Computed values

1. hexagonal Gd2O2S (space group P-3m1), +0.75% biaxial strain in the (11-20) plane: r2SCAN maximum local spin moment 6.753 μB [measured: unstrained Gd2O2S (P-3m1): ordered moment = 6.78 μB (powder, for Gd, 1.8 K, magnetisation plateau above 12 T)]
2. monoclinic CuF2O3W (space group P21/m, no. 11), at p = 4 GPa: HSE06 maximum local spin moment 0.806 μB
3. VSe (space group P63/mmc): HISS (remark: not the ground state) maximum local spin moment 2.753 μB
4. rhombohedral Fe3N8 (space group R-3m, no. 166), parallel spins: r2SCAN maximum local spin moment 1.161 μB